DFT results

At the GGA-PBE level, B11 ZrAg (P4/nmm) shows a ΔE_f of -0.13 eV atom⁻¹. At the DFT-LDA level, mercury aluminum sulfide (HgAl2S4) (Fd-3m) (remark: doubtful) shows a m_h* (harmonic average over directions) of 0.292 m0. At the rigid-ion Morse (force field) level, MgZnO2 (R-3m) (+1.5% biaxial strain in the (0001) plane) shows a mean atomic volume of 9.5 Å³ per atom. When KF (Fm-3m) is measured, the band gap is 10.8 eV (rock salt, mostly low-temperature values). At the GW (G₀W₀@PBEsol) level, carobbiite (potassium fluoride) shows a calculated bandgap of 9.87 eV. According to GGA-PBEsol, Cd4TeS3 (Cm) has an electron effective mass of 0.08 m0. At the r²SCAN level, tantalum tungsten nitride (TaWN) (P3m1) shows a compression modulus of 318 GPa. In experiments on LuBi2O4I (P4/mmm), the volume is 17.89 Å³/atom (diffraction). According to r²SCAN, LuBi2O4I (P4/mmm) has a mean atomic volume of 18.2 Å³ per atom. At the GGA-PBEsol level, fluorite-type PtGa2 shows a ΔE_f of -0.58 eV atom⁻¹. According to GGA-PBEsol, intermetallic Cu2RhAg (P3m1) has a compression modulus of 177 GPa. According to GGA-PBEsol, intermetallic Ti2MoAl5 (P4/mmm) has a ΔE_f of -0.33 eV atom⁻¹. At the r²SCAN level, α-lanthanum carbide (-1% biaxial strain in the (001) plane) shows a ρλ figure of merit for basal-plane transport of 14.14 10⁻¹⁶ Ω m² and a ρλ along the c-axis of 9.645 10⁻¹⁶ Ω m². Experiment gives GeTe (Fm-3m) at ambient pressure a volume of 27.27 Å³/atom (diffraction). At the r²SCAN level, α-GeTe (R3m) (at 2 GPa) shows a mean atomic volume of 26.4 Å³ per atom. According to GGA-PBEsol, intermetallic AgIr (P4/mmm) has a calculated bandgap of 0.00 eV. According to r²SCAN, silver subfluoride (Ag2F) (P-3m1) has a lowest zone-center optical phonon frequency (negative if imaginary) of 79.42 cm⁻¹. At the MS2 level, LiScS2 (R-3m) (at 8 GPa) shows a m_h* (harmonic average over directions) of 0.740 m0. At the GGA-PBEsol level, intermetallic LiLa3 (Pm-3m) shows a mean atomic volume of 31.2 Å³ per atom. According to WC, zirconium titanium carbide (ZrTi2C3) (P-3m1) has a calculated bandgap of 0.00 eV. Experimentally, unstrained InP (F-43m) has a hole mass of 0.56 m_e (300 K). At the PBE+D3 level, indium(III) phosphide (-2.25% uniaxial strain along [001]) shows a m_h* (harmonic average over directions) of 0.116 m0, a ΔE vs. the undeformed cell of 2.112 meV/atom and a σ_uniaxial (tensile > 0) of -1.124 GPa. At the PET-OMat-S (machine-learned potential) level, gallium aluminum nitride (GaAl2N3) (I4/mmm) (+2% uniaxial strain along [100]) shows a ΔE vs. the undeformed cell of 4.456 meV/atom and a σ_uniaxial (tensile > 0) of 7.992 GPa. At the DFT-LDA level, L21 YPd2In shows an average DOS within approximately ±0.2 eV of the Fermi level of 0.487 states/eV per atom and a ⟨v_F⟩ of 6.685 10⁵ m/s. Measurements on ZnS (P63mc) find a band gap of 3.91 eV (2H, 2 K, gap at Gamma). At the GW (G₀W₀@PBE) level, 2H-zinc(II) sulfide shows a calculated bandgap of 3.46 eV. According to GGA-PBEsol, NaLiO (F-43m) (remark: doubtful: the cell and its end members may not have kept one structure) has a Li2O–Na2O mixing energy (Fm-3m endmembers as reference) of 144.3 meV/atom. According to DFT-LDA, intermetallic RuOsAl2 (P4/mmm) has an average DOS within approximately ±0.4 eV of the Fermi level of 0.685 states/eV per atom and an OsAl–RuAl mixing energy (Pm-3m endmembers as reference) of 2.804 meV/atom. At the PET-OMAD-S (machine-learned potential) level, dimanganese boride (I4/mcm) (remark: without LO-TO splitting) shows a highest optical phonon frequency at Γ of 620 cm⁻¹.